First-principles data

Calculations on the (11-20) LaScSe2 surface in #166 (11.9 Å film) with LDA yield a calculated band-gap energy of 0.00 eV.
Calculations on CaSr5Zn4 in #123 with PET-MAD-S 1.6 (machine-learned potential) yield a cell volume per atom of 33.0 A^3/atom.
With r²SCAN, we obtain for Ir3La2Ni in #166 a formation energy of -0.71 eV per atom.
Experiment gives undoped LiNbO3 (R3c) a band gap of 4.0 eV (approximate value). With r2SCAN+SOC, we obtain for Ca substituting for Nb (CaNb) in ferroelectric LiNbO3 (1 in 8) a calculated max. energy gap near EF of 2.340 eV and a calculated electronic gap between occupied and empty levels of 1.172 eV.
Calculations on La2MgPt2 in #127 with LDA yield a cell volume per atom of 23.2 A^3/atom.
Calculations on the (0001) In2Te3 surface in #167 (6.7 Å film) with r²SCAN yield an ionisation energy of 5.42 eV.
Calculations on Rb3Ag3As2 in R-3m with WC (remark: doubtful) yield a direction-averaged hole mass mh (harmonic mean) of 0.697 m_0.
With PET-OMat-S (machine-learned potential), we obtain for NiRhY3 in #11 (remark: without LO-TO splitting) a highest-frequency Γ mode without LO–TO splitting of 218 1/cm.
With rev-vdW-DF2, we obtain for an ultrathin sheet of AgCF3O3S in #148 (2 layers) an ionisation energy of 6.92 eV.
Measurements on AgGaS2 (I-42d) find a band gap of 2.65 eV. Calculations on tetragonal AgGaS2 with LDA yield a calculated max. energy gap near EF of 0.888 eV and a calculated electronic gap between occupied and empty levels of 0.888 eV.
Calculations on a (110)-oriented slab of AgAuSc (about 7 Å thick, with Cd for the outermost Ag) with AM05 yield a vacuum work function of 3.79 eV.
With r2SCAN+D3(BJ)-ATM, we obtain for Lu substituting for Hf (Lu_Hf) in HfO7V2 in #205 (1 in 4) an energy of substitution of 2.91 eV.